cubic BAs (F-43m): theory against experiment

LO phonon: calculated: GGA-PBEsol 695 cm⁻¹; revPBE+D3 715 cm⁻¹; HSE06 721 cm⁻¹; r²SCANh 713 cm⁻¹; B3LYP 697 cm⁻¹; r²SCAN0 731 cm⁻¹; r²SCAN 699 cm⁻¹; RPBE 672 cm⁻¹; r²SCAN+D4 708 cm⁻¹; LDA 705 cm⁻¹; PBE0 724 cm⁻¹; r²SCAN+rVV10 704 cm⁻¹; r²SCAN+D3 709 cm⁻¹; GGA-PBE 681 cm⁻¹ | measured: 714 cm⁻¹ (zinc blende, Raman scattering)
C11: calculated: revPBE 260 GPa; HSE06 296 GPa; r²SCAN0 309 GPa; BLYP 250 GPa; vdW-DF2 239 GPa; PBE0 297 GPa; r²SCAN+D3(BJ) 295.5 GPa; r²SCAN 289 GPa; GGA-PBEsol 277 GPa; SCAN 292 GPa; LDA 288.9 GPa; optB88-vdW 265 GPa; revTPSS 278 GPa; GGA-PBE 266.6 GPa | measured: 285 GPa (cubic, single crystal, 298 K)
Lattice constant a: calculated: HSE06 4.771 Å; revPBE 4.833 Å; GGA-PBEsol 4.778 Å; r²SCANh 4.774 Å; GGA-PBE 4.816 Å; vdW-DF3-opt2 4.79 Å; RPBE 4.841 Å; vdW-DF-cx 4.783 Å; PBE0 4.771 Å; r²SCAN+D4 4.766 Å; BEEF-vdW 4.824 Å; LDA 4.732 Å; r²SCAN 4.786 Å; r²SCAN+rVV10 4.775 Å | measured: 4.777 Å (cubic, 298 K); 4.778 Å (cubic); 4.77 Å (zincblende); 4.774 Å (zinc blende, single crystal, 100 K, single-crystal XRD)
Thermal expansion at 300 K: calculated: GGA-PBE 4.346 10⁻⁶/K; r²SCAN 4.3 10⁻⁶/K; PET-OMAD-S (machine-learned potential) 3.939 10⁻⁶/K; GGA-PBEsol 3.963 10⁻⁶/K; LDA 3.794 10⁻⁶/K | measured: 3.6 10⁻⁶/K (298 K, X-ray and neutron diffraction); 3.85 10⁻⁶/K (cubic, X-ray diffraction); 4.2 10⁻⁶/K (298 K, X-ray diffraction)
TO phonon: calculated: SCAN 702 cm⁻¹; BLYP 653 cm⁻¹; LDA 701 cm⁻¹; r²SCAN+rVV10 701 cm⁻¹; PBEsol, harmonic, on the crystal relaxed again in that 690 cm⁻¹; PBE0 721 cm⁻¹; HSE06 718 cm⁻¹; r²SCAN 698 cm⁻¹; GGA-PBE 678 cm⁻¹; GGA-PBEsol 691 cm⁻¹; B3LYP 695 cm⁻¹; r²SCAN+D4 706 cm⁻¹; optB86b-vdW 681 cm⁻¹; r²SCAN, harmonic 697 cm⁻¹ | measured: 695 cm⁻¹ (zinc blende, Raman scattering)
Lattice thermal conductivity at 300 K: calculated: Boltzmann equation in PBEsol 1246 W/(m K); r²SCAN 1416 W/(m K); Boltzmann equation in r²SCAN 1408 W/(m K); PET-MAD-S 1.6 (machine-learned potential) 1202 W/(m K); Boltzmann equation in PET-MAD, on a structure that the potential relaxed and DFT didn't, by the Boltzmann equation in a learned potential 1215 W/(m K); PET-OMat-S+D3(BJ) (machine-learned potential) 1073 W/(m K); PET-OMat-S (machine-learned potential) 1023 W/(m K); Boltzmann equation in the hybrid HSE06 1572 W/(m K); PET-OMAD-S+D3(BJ) (machine-learned potential) 638.8 W/(m K); Boltzmann equation in r²SCAN+rVV10 1426 W/(m K); PET-OMAD-S (machine-learned potential) 726.5 W/(m K); Slack's formula on r²SCAN+rVV10's elastic constants 216.1 W/(m K); GGA-PBEsol 1216 W/(m K); Boltzmann equation in the hybrid HSE06, by the Boltzmann equation in HSE06 1572 W/(m K) | measured: 1300 W/(m K) (thermal conductivity, zincblende, single crystal, 298 K, nearly defect-free); 2400 W/(m K) (thermal conductivity, 295 K, nanosecond TDTR with no transducer)
Poisson's ratio: calculated: LDA 0.151; PET-OMat-S (machine-learned potential) 0.144; r²SCAN 0.136; GGA-PBEsol 0.151; PBE0 0.137; LAK 0.115; r²SCAN0 0.134; vdW-DF-cx 0.145; MS2 0.142; GGA-PBE 0.14; optB86b-vdW 0.142; rVV10 0.133; HSE06 0.137; PET-OMAD-S+D3(BJ) (machine-learned potential) 0.187 | measured: 0.22 (cubic)
Grüneisen parameter at 300 K: calculated: GGA-PBE 0.836; GGA-PBEsol 0.805; LDA 0.798; PET-OMAD-S (machine-learned potential) 0.749; r²SCAN 0.843 | measured: 0.82 (cubic); 0.84 (300 K, from expansion and specific heat)
Shear modulus: calculated: MACE-MPA-0 (machine-learned potential) 78.93 GPa; PET-OMAD-S+D3(BJ) (machine-learned potential) 110.8 GPa; r²SCAN+D3(BJ) 139.5 GPa; PET-MAD-S 1.6 (machine-learned potential) 119.6 GPa; revPBE+D3 134 GPa; LDA 134 GPa; r²SCAN 137 GPa; r²SCAN0 146 GPa; GGA-PBE 125 GPa; PBE0 140 GPa; GGA-PBEsol 128 GPa; SCAN 138 GPa; HSE06 139 GPa; BLYP 120 GPa | measured: 128 GPa (cubic)
C44: calculated: PBE+D3 148 GPa; optB88-vdW 144 GPa; HSE06+D3 170 GPa; AM05 149.6 GPa; vdW-DF2 128 GPa; HSE06 161 GPa; r²SCAN+D3(BJ) 161.2 GPa; BEEF-vdW 143 GPa; GGA-PBE 144.2 GPa; HSEsol 164 GPa; GGA-PBEsol 148.8 GPa; LDA 156 GPa; PBE0 162 GPa; r²SCAN 157.3 GPa | measured: 173 GPa (single crystal, 295 K, picosecond interferometry); 149 GPa (zinc blende, single crystal, 300 K, picosecond ultrasonics with literature bulk modulus)